Calculations on Mn2Ge in P63/mmc with HSE06 yield a theoretical energy band gap of 0.00 eV.
With SevenNet-0 (machine-learned potential), we obtain for Sr2CdMoO6 in I4/m a V/N of 14.1 Å³ per atom.
Calculations on the iron germanide FeGe₂ in Fmmm with PBEsol yield an E_form of -0.17 eV/atom.
With PBEsol, we obtain for Ca5MgSSe5 in Cm a speed of sound (longitudinal, polycrystalline) of 5.224 km/s, a transverse wave speed cT in a polycrystalline solid of 3.085 km/s and an elastic-constant Debye temperature TD of 352.9 K.
Measurements on unstrained ZnAg2SiS4 (Pc) find an optical gap of 3.28 eV (at an unstated temperature, by diffuse reflectance spectroscopy). With B1WC, we obtain for wurtzite-stannite ZnAg₂SiS₄ (ε_biax = +1% in the (001) plane) a theoretical lowest direct band-gap energy E_dir of 2.429 eV.
Calculations on Cd3Zn2Te5 in I-4m2 with PBEsol yield a hole conductivity effective mass (directional harmonic mean) of 0.155 m₀, a VRH shear modulus G of 17.14 GPa, a VRH-averaged elastic modulus E of 45.57 GPa, a stiffness matrix element C11 of 71.52 GPa and a stiffness matrix element C12 of 24.17 GPa.
Calculations on ordered Mg₀.₂Hg₀.₄Zn₀.₄Se in I-4m2 with r2SCAN+rVV10 yield a V/N of 25.6 Å³ per atom.
Calculations on MgZnSe2 in Pmc21 with MS0 yield a hole conductivity effective mass (directional harmonic mean) of 0.464 m₀.
Calculations on the beryllium cadmium mercury selenide Be₂Cd₂HgSe₅ in R3m with r2SCAN (remark: without LO-TO splitting) yield a highest phonon wavenumber at q = 0 (without LO–TO splitting) of 552 cm⁻¹.
Calculations on chalcopyrite Ga₀.₅Al₀.₅As with PBEsol yield a V/N of 22.8 Å³ per atom.
With PBEsol, we obtain for Sr2SbBr in P4/mmm a stiffness matrix element C44 of 12.56 GPa, a νH of 0.243, a speed of sound (longitudinal, polycrystalline) of 3.537 km/s, a transverse wave speed cT in a polycrystalline solid of 2.060 km/s and an elastic-constant Debye temperature TD of 209.0 K.
Calculations on Ba2Zn3Sn in Pmm2 with PBEsol (remark: without LO-TO splitting) yield a highest phonon wavenumber at q = 0 (without LO–TO splitting) of 178 cm⁻¹.